We ran DFT (r2SCAN) on TiMoGe in I4/mmm and found that its volume is 16.0 Å³/atom.
We ran MACE-MPA-0 (machine-learned potential) on TaIrCoAl in R3m and found that its volume is 14.2 Å³/atom.
When Bi4As2TeSe3 in Cm is calculated with HISS, the volume is 29.3 Å³/atom.
When ordered Cd0.75Zn0.25S in P-43m (at 1.5 GPa) is calculated with Stillinger-Weber (force field), the volume is 23.0 Å³/atom.
We ran DFT (r2SCAN) on Ti2GaN in R3m and found that its volume is 12.9 Å³/atom.
We ran DFT-LDA on NaAg3SnSe4 in P-43m and found that its volume is 27.6 Å³/atom.
We ran SCAN on MgIn3 in Pm-3m and found that its volume is 23.8 Å³/atom.
When CsKRb2Li4Te4 in I4mm is calculated with DFT (PBEsol), the volume is 31.5 Å³/atom.
We ran SevenNet-l3i5 (machine-learned potential) on RuCu in Amm2 and found that its volume is 13.1 Å³/atom.
When SrSi2 in P63/mmc is calculated with DFT (PBEsol), the volume is 22.2 Å³/atom. Measurements on SrSi2 (P4132) find a volume of 23.26 Å³/atom (diffraction).
We ran PET-OMAD-S+D3(BJ) (machine-learned potential) on GePTe3 in R-3 and found that its volume is 25.3 Å³/atom.
When D022 VPt3 in I4/mmm (+1% biaxial strain in the (100) plane) is calculated with BEEF-vdW, the volume is 15.3 Å³/atom. When unstrained VPt3 (I4/mmm) is measured, the volume is 14.58 Å³/atom (diffraction).
When Nb2FePtSn2 in I-42d (+3% biaxial strain in the (100) plane) is calculated with hybrid DFT (HSE06), the volume is 19.3 Å³/atom.
We ran r2SCAN+D4 on Sr2CaSbBr3 in P4/mmm and found that its volume is 35.9 Å³/atom.
When Ir4Cu3 in R3 is calculated with HSE12, the volume is 13.2 Å³/atom.
We ran r2SCAN+D3(BJ) on BClBrI in P21/m (at 2 GPa) and found that its volume is 27.5 Å³/atom.
When BaPtTe in I41md is calculated with r2SCAN+SOC, the volume is 29.1 Å³/atom.
When RhCu2Ga in P4/mmm (+1% uniaxial strain along [110]) is calculated with DFT (PBEsol), the volume is 12.6 Å³/atom.
When Al4BiAsSb2 in R3m is calculated with mBEEF, the volume is 28.3 Å³/atom.
We ran PET-OMat-S (machine-learned potential) on TiIrCoGe in I-4m2 (+1% uniaxial strain along [001]) and found that its volume is 13.6 Å³/atom.
When Zr4TiMoN6 in P3m1 is calculated with DFT (r2SCAN), the volume is 11.3 Å³/atom.
We ran DFT (PBEsol) on TaPd in P4/nmm and found that its volume is 16.1 Å³/atom.
We ran MACE-MPA-0 (machine-learned potential) on Pb7S5SeTe in R3m and found that its volume is 28.8 Å³/atom.
We ran HSE12+SOC on Sr2ZrAlO6 in Fm-3m and found that its volume is 12.3 Å³/atom.
When Cd4SnS5 in I4/mmm (at 2 GPa) is calculated with DFT (r2SCAN), the volume is 20.6 Å³/atom.
We ran DFT (r2SCAN) on KNaCd2As2 in P4mm and found that its volume is 25.9 Å³/atom.
When Zn2SnSiSb4 in I-4 is calculated with hybrid DFT (HSE06), the volume is 29.6 Å³/atom.
We ran PET-OMat-S (machine-learned potential) on AgIO4 in I41/a and found that its volume is 15.0 Å³/atom. When it is measured, the volume is 14.51 Å³/atom (diffraction).
When SnZr3S8 in C2/m is calculated with r2SCAN+D3(BJ), the volume is 22.9 Å³/atom.
When Ti5CuAl4 in P4/mmm is calculated with DFT (r2SCAN), the volume is 15.6 Å³/atom.
When Mg6SSe5 in C2/m is calculated with PET-OMat-S+D3(BJ) (machine-learned potential), the volume is 19.5 Å³/atom.
We ran DFT (r2SCAN) on RbScSe2 in P-3m1 and found that its volume is 27.9 Å³/atom.